Computed values

CsAlI4 (I41/amd) by r2SCAN+rVV10 → net magnetic moment 0.00 μB per atom
Tl2PbBr4 (Cc) by r2SCAN+rVV10 → shear modulus 8 GPa, Young's modulus 22 GPa
rubidium cobalt fluoride RbCoF₄ (No. 127) by HSE06 → volume 15.4 Å³ per atom
β-Na₂S₂ (No. 194) by G₀W₀@r2SCAN → calculated least direct gap by G0W0 with spin-orbit coupling 3.46 eV, calculated excess of the least direct gap over the band gap by G0W0 with spin-orbit coupling 0.00 eV
Cr₂SiO₄ (No. 70) by r2SCAN → volume 10.9 Å³ per atom [experimental value: volume 10.89 Å³/atom (diffraction)]
mercury zinc chloride Hg₃ZnCl₄ (No. 12) by r2SCAN+D4 → net magnetic moment 0.00 μB per atom
PbSb2O6-type CaSb₂O₆ (No. 162) by r2SCAN+U → net magnetic moment 0.00 μB per atom
Li2CrMoO4 (Imma) by r2SCAN+U → net magnetic moment 0.00 μB per atom
intermetallic FeCoIr₂ (No. 51) by r2SCAN → net magnetic moment 0.00 μB per atom
MgSn(OH)₆ (No. 1) by PBEsol → calculated band gap 3.87 eV [experimental value: MgSn(OH)6 (cubic perovskite-type hydroxide, Pn-3): band gap 4.09 eV (powder, 300 K, UV-Vis diffuse reflectance)]
calcium platinum boride Ca₃Pt₁₁B₄ (No. 191), no spin by r2SCAN → formation energy -0.70 eV per atom
lithium tin vanadium oxide LiSn₂VO₆ (No. 148) by r2SCAN+U → formation energy -2.07 eV per atom
calcium palladium bromide Ca₃PdBr₄ (No. 164) by optB86b-vdW → volume 30.1 Å³ per atom
Ba2PrTaO6 (C2/m) by HSE06 → formation energy -3.16 eV per atom
sodium lithium magnesium fluoride NaLi₂Mg₂F₇ (No. 139) by r2SCAN → volume 10.5 Å³ per atom
beryllium manganese aluminum oxide BeMnAlO₄ (No. 14) by r2SCAN+U → bulk modulus 204 GPa